Compound  Symmetry  System  Method  Remark  Result  experiment
cubic CNb  -  (110) surface, 9.4 Å thick film  PBE  -  density of states within about 0.2 eV of the Fermi energy 0.412 states/eV per atom  -
Cu$_2$N$_2$Sr  P2/m  (110) surface, 5.0 Å thick film  PBEsol  -  density of states within about 0.2 eV of the Fermi energy 0.765 states/eV per atom  -
MgZnO2  P3m1  neutral Mg-on-Zn antisite, 36-atom cell  B3LYP+D4  -  calculated maximum bandgap in the neighbourhood of the Fermi energy 4.110 eV; calculated energy separation between the highest filled and lowest empty states 4.110 eV  MgZnO2 (alloy, P63mc): band gap = 4.5 eV (film)
AlCu  P$\bar{6}$m2  (11$\bar{2}$0) surface, 6.9 Å thick film  PBEsol  -  surface energy σ 1.28 J m-2  -
MoN$_2$W  P3m1  In-for-Mo substitution (In$_\text{Mo}$) (site 2 of 2), 25% In substitution  PBE  -  average distance from the impurity site to the 6 nearest atoms 2.685 Å; atomic volume change ΔΩ/Ω$_0$ 6.774 %  -
Mg4S3Te  Amm2  -  r2SCAN  -  ω$_{max}$(Γ) of the simulation cell 354.1 cm-1  -
GeO$_4$Si  Cmmm  (010) surface, 9.2 Å thick film  PBE  -  ionization potential (IP) 7.68 eV  -
CdPbSSe  R3m  -  PET-OMAD-S (machine-learned potential)  -  elastic stiffness coefficient c$_{44}$ 29.68 GPa; ν$_H$ 0.325; longitudinal sound velocity v$_l$ (polycrystalline) 3.576 km s⁻¹; polycrystalline transverse sound velocity 1.823 km s⁻¹; Θ$_D$ (elastic) 211.2 K  -
B$_4$MoNb  Pmmm  neutral Nb-site vacancy (V$_\text{Nb}$), cell size N$_{atoms}$ = 24  PBEsol  -  avg. 1NN radial relaxation around the defect (+ outward, − inward) -0.066 Å; maximum host-atom displacement 0.075 Å  -
HgS$_2$Zn  P3m1  (11$\bar{2}$0) surface, 3.9 Å thick film  PBEsol  -  calculated minimum vertical band gap 2.220 eV  -
CrFe$_4$  C2/m  (100) surface, 5.7 Å thick film  PET-OMat-S (machine-learned potential)  -  surface energy σ 2.74 J m-2  -
GeHfN$_8$Si$_4$  Pm  -  HSE06@PBE  -  calculated bandgap energy 4.13 eV  -
GaP  -  (110) surface, 7.7 Å thick film  PBE+D3(BJ)  -  electron affinity (EA) 4.05 eV  electron affinity = 3.74 eV ((110) face, photoemission ionisation energy less the band gap)
HgZn2Sn3P6  P-4m2  In substituting for Sn (site 2 of 2), 1 in 6  r2SCAN  doubtful  total spin moment m$_s$ of the cell 0.009 μ_B; highest spin moment of any atom 0.001 μ_B  -
Bi$_4$La$_3$Pt$_3$  I$\bar{4}$3d  neutral Pt-on-Bi antisite (Pt$_\text{Bi}$), 40-atom cell, chemical potentials of the pure elements  PBEsol  -  defect formation energy 1.07 eV  -
C$_5$Si$_7$  P3m1  H-for-C substitution (H$_\text{C}$) (site 5 of 5), 20% H substitution  AM05  -  density of states within about 0.4 eV of the Fermi energy 0.126 states/eV per atom  -
BaSSe  Cc  -  PBE  -  shortest nearest-neighbor distance 2.296 Å  -
Pd2SiGe  P21  (001) surface, 21.4 Å film  PET-OMat-S (machine-learned potential)  -  surface energy σ 0.73 J m-2  -
Pt$_2$Th  Fd$\bar{3}$m  neutral Th-site vacancy (V$_\text{Th}$), 24-atom host supercell, Pt-rich regime  r2SCAN  -  defect formation energy -3.52 eV  -
elpasolite Rb2KGaF6  Fm-3m  Na substituting for K, 1 in 4  PBE0@PBE  -  calculated maximum bandgap in the neighbourhood of the Fermi energy 8.800 eV; calculated energy separation between the highest filled and lowest empty states 8.800 eV  -
monoclinic InSe  -  ultrathin sheet, number of layers: 2  PBE+D3  -  harmonic mean of the directional hole effective masses 4.663 mₑ  -
MgTa2O6  P42/mnm  (001) surface, 18.4 Å film  PBE0@PBE  -  calculated bandgap energy 5.36 eV  bulk MgTa2O6 (P42/mnm): band gap = 4.28 eV (absorption edge in optical transmission)
MoSeS  P-3m1  -  PBE  -  calculated maximum bandgap in the neighbourhood of the Fermi energy 0.669 eV; calculated energy separation between the highest filled and lowest empty states 0.669 eV  MoSeS (P3m1): optical gap = 1.68 eV (film, 1 layer, photoluminescence)
As$_2$AuBa$_2$Pt  P$\bar{6}$m2  (11$\bar{2}$0) surface, 6.7 Å thick film  SevenNet-0 (machine-learned potential)  -  surface energy σ 0.53 J m-2  -